[PBE] cubic beryllium monoxide in F-43m, ε_biax = +0.8% in the (111) plane: lattice parameter along the a axis = 3.846 Å, crystal density = 2.920 g/cm^3, average distance from each atom to its closest neighbor = 1.657 Å, shortest center-to-vertex distance in the O coordination polyhedron = 1.657 Å, maximum distance from O to its first-shell neighbors = 1.668 Å, out-of-plane strain ε_⊥ for the (111) orientation = -0.231 % [measured: unstrained BeO (wurtzite, P63mc): density 3.03 g/cm³]
[PBE] trigonal Ni2Pt2CoSi4 in P3m1, -0.5% strain applied along the [0001] axis: lattice parameter along the a axis = 3.945 Å, unit-cell parameter c = 9.575 Å, crystal density = 8.737 g/cm^3, average distance from each atom to its closest neighbor = 2.309 Å, shortest center-to-vertex distance in the Si coordination polyhedron = 2.200 Å, maximum distance from Si to its first-shell neighbors = 2.665 Å
[PBEsol] TiIrO4 in P21/c, -1% uniaxial strain along [001]: lattice parameter along the a axis = 5.502 Å, b = 4.648 Å, unit-cell parameter c = 5.402 Å, crystal density = 8.018 g/cm^3, average distance from each atom to its closest neighbor = 1.941 Å, shortest center-to-vertex distance in the O coordination polyhedron = 1.934 Å
[PBEsol] triclinic NbLi4KO5 in P-1, ε_biax = +3% in the (001) plane: lattice parameter along the a axis = 5.935 Å, b = 6.068 Å, unit-cell parameter c = 8.061 Å, crystal density = 3.209 g/cm^3, average distance from each atom to its closest neighbor = 2.007 Å, shortest center-to-vertex distance in the Li coordination polyhedron = 1.937 Å [measured: NbLi4KO5 (P-1): a = 8.169, b = 5.922, c = 5.897 Å (single crystal, X-ray diffraction, on the paper's own axes)]
[PBEsol] trigonal PbSi7C8 in P3m1, at a pressure of 5 GPa: lattice parameter along the a axis = 3.123 Å, unit-cell parameter c = 20.67 Å, crystal density = 4.755 g/cm^3, average distance from each atom to its closest neighbor = 1.885 Å, shortest center-to-vertex distance in the Pb coordination polyhedron = 2.104 Å, maximum distance from Pb to its first-shell neighbors = 2.259 Å
[PBEsol] orthorhombic Sr3As4 in Fdd2: lattice parameter along the a axis = 14.73 Å, b = 17.78 Å, unit-cell parameter c = 5.939 Å, crystal density = 4.805 g/cm^3, average distance from each atom to its closest neighbor = 2.763 Å [measured: a = 14.84, b = 17.89, c = 5.97 Å (diffraction, on the paper's own axes)]
[PBE] monoclinic MnCaTe2 in C2/m, -1.5% strain applied along the [010] axis: lattice parameter along the a axis = 7.541 Å, b = 4.242 Å, unit-cell parameter c = 7.518 Å, crystal density = 5.131 g/cm^3, average distance from each atom to its closest neighbor = 2.979 Å, shortest center-to-vertex distance in the Mn coordination polyhedron = 2.917 Å
[r2SCAN] rhombohedral PtRu in R-3m, ε_biax = -0.5% in the (0001) plane: lattice parameter along the a axis = 2.722 Å, unit-cell parameter c = 13.40 Å, crystal density = 17.16 g/cm^3, average distance from each atom to its closest neighbor = 2.722 Å, shortest center-to-vertex distance in the Pt coordination polyhedron = 2.722 Å, maximum distance from Pt to its first-shell neighbors = 2.730 Å
[PBE] tetragonal TaAlBa2Se6 in P4/mmm, at a pressure of 3 GPa: lattice parameter along the a axis = 5.038 Å, unit-cell parameter c = 10.09 Å, crystal density = 6.200 g/cm^3, average distance from each atom to its closest neighbor = 2.702 Å, shortest center-to-vertex distance in the Ba coordination polyhedron = 3.432 Å, maximum distance from Ba to its first-shell neighbors = 3.703 Å
[LDA] trigonal VNbTaN3 in P3m1, +1% strain applied along the [1-100] axis: lattice parameter along the a axis = 2.877 Å, unit-cell parameter c = 8.296 Å, crystal density = 10.31 g/cm^3, average distance from each atom to its closest neighbor = 2.137 Å, shortest center-to-vertex distance in the V coordination polyhedron = 2.085 Å, maximum distance from V to its first-shell neighbors = 2.104 Å
[PBE] Na2TaNbO6 in R-3: lattice parameter along the a axis = 5.549 Å, unit-cell parameter c = 13.72 Å, crystal density = 5.662 g/cm^3, average distance from each atom to its closest neighbor = 2.085 Å, shortest center-to-vertex distance in the Ta coordination polyhedron = 1.996 Å, maximum distance from Ta to its first-shell neighbors = 1.996 Å
[PBE] hexagonal TiSiC2 in P63mc, ε_biax = +1.5% in the (0001) plane: lattice parameter along the a axis = 3.285 Å, unit-cell parameter c = 10.27 Å, crystal density = 3.461 g/cm^3, average distance from each atom to its closest neighbor = 1.931 Å, shortest center-to-vertex distance in the Ti coordination polyhedron = 1.992 Å, maximum distance from Ti to its first-shell neighbors = 2.122 Å